Calculated properties

monoclinic BiSbSe$_{2}$Br$_{2}$ in P2$_{1}$/m, same cell size and shape as BiSbSe$_{2}$I$_{2}$
functional: PBE+D3(BJ)
computed E$_{g}$: 1.2 eV

orthorhombic Cd$_{2}$PbSeTe$_{2}$ in Imm2, pressure: 2 GPa
functional: HSE06@PBE
computed E$_{g}$: 1.5 eV

AsTeCl, sheet
functional: HSE
computed E$_{g}$: 2.7 eV

orthorhombic tin oxide SnO in Pmn2$_{1}$, ε = +1% along [001], all other strain components zero
functional: DFT-LDA
computed E$_{g}$: 1.3 eV
observed: unstrained SnO (P4/nmm): band gap = 0.7 eV